## cubic Nb₃Ir in Pm3̄n, No. 223
DFT-LDA results
V/N: 16.5 Å³ per atom
measured: volume 16.89 Å³/atom (diffraction)

## cubic MgIrPtZn in F4̄3m, No. 216
DFT (PBEsol) results
Debye temperature derived from elastic moduli: 325.8 K

## hexagonal Mg₃Y₃PtSi₂ in P6̄2m, No. 189
optB86b-vdW results
electronic DOS in a window of about ±0.2 eV centered on the Fermi energy: 0.407 states/eV per atom

## monoclinic Pt₂Si₂S₃O₃ in Cm, No. 8
WC results
remark: doubtful: it includes the strain energy of another functional's geometry
E_mix (ref. PtSiS₃ and PtSiO₃, both C2/m): -1.403 meV per atom